With r2SCAN+rVV10, we obtain for Br6 Na1 Rb2 Sc1 [Fm-3m] a calculated band gap of 3.54 eV.
As measured, Ca3N2 (α, anti-bixbyite, Ia-3) has a band gap of 1.55 eV. Calculations on Ca3N2 [C2/m] with HSE06 yield a calculated band gap of 2.47 eV.
When O15 Sr5 Ta4 (P-3m1) is measured, the band gap is 4.51 eV (powder, optical absorption). With r2SCAN, we obtain for O15 Sr5 Ta4 [P-3c1] a calculated band gap of 3.94 eV.
Calculations on ScAlO3 perovskite [Pnma] with PBE0 yield a calculated band gap of 7.38 eV.
With DD-r2SCANH with spin-orbit coupling, we obtain for As1 In3 Se4 Zn1 [P1] a calculated band gap of 1.82 eV.
Calculations on Ca2 Ge2 O7 Zn1 [P-421m] with HSE06 yield a calculated band gap of 4.92 eV.
With HSE06, we obtain for Cd5Al2Te8 [I-4m2] a calculated band gap of 1.98 eV.
Calculations on Ag1 Na1 O1 [I4/mmm] with HSE06 yield a calculated band gap of 2.42 eV.
Calculations on Al2GeTe [I-42d] with QSGW yield a calculated band gap of 2.10 eV.
Calculations on Mn3FeRh2As3 [Amm2] with r2SCAN yield a calculated band gap of 0.00 eV.
Calculations on Al2 Bi1 Se4 [P4/nnc] (start: r²SCAN) with GW (G₀W₀@r2SCAN) yield a calculated band gap of 3.42 eV.
With HSE06, we obtain for Ag7 Al8 Au1 O16 [P-6m2] a calculated band gap of 2.42 eV.